First-principles data

[PET-OMat-S (machine-learned potential)] In₂AlAs₃ (indium aluminum arsenide) (P3m1), keeping the In₂AlSb₃ lattice: bulk modulus B = 16 GPa
[SevenNet-0 (machine-learned potential)] anatase titania: bulk modulus B = 177 GPa; vs lab value: bulk modulus 179 GPa (anatase, single crystal, 298 K, high-pressure single-crystal X-ray diffraction)
[PET-OMat-S (machine-learned potential)] CoNi2Fe2 (R3m): bulk modulus B = 164 GPa
[GFN1-xTB (tight binding)] NbReMo₂Se₈ (niobium rhenium molybdenum selenide) (Imm2) (remark: doubtful: it relaxed to a cell whose proportions differ from the given one's by over 8%): bulk modulus B = 49 GPa
[MACE-MPA-0 (machine-learned potential)] V₂O₂Se (I4/mmm): bulk modulus B = 146 GPa
[PET-OMat-S (machine-learned potential)] In2AlP3 (I-4m2): bulk modulus B = 66 GPa
[PET-OMat-S (machine-learned potential)] MnFePd (Cm) (remark: doubtful): bulk modulus B = 115 GPa
[SevenNet-l3i5 (machine-learned potential)] Bi₂YLuO₆ (bismuth yttrium lutetium oxide) (P3m1): bulk modulus B = 125 GPa
[r2SCAN meta-GGA] Ni (nickel): bulk modulus B = 218 GPa; vs lab value: bulk modulus 186 GPa
[EAM (force field)] ordered W₀.₅Mo₀.₅Al₅ (P312): bulk modulus B = 69 GPa
[DFT-LDA] K₂PdC₂ (potassium palladium carbide) (P-3m1): bulk modulus B = 44 GPa
[PBE+D3(BJ)] BiSbTe₃ (R3m): bulk modulus B = 40 GPa
[MACE-MPA-0 (machine-learned potential)] BaAl2SnO6 (P4/mmm): bulk modulus B = 164 GPa
[DFT (PBE)] NbSi (niobium silicide) (Cmmm): bulk modulus B = 166 GPa
[PET-OMat-S (machine-learned potential)] PtNi3CuAl3 (P4mm): bulk modulus B = 166 GPa
[DFT (PBE)] Nb₃AlN₄ (niobium aluminum nitride) (Pm-3m): bulk modulus B = 276 GPa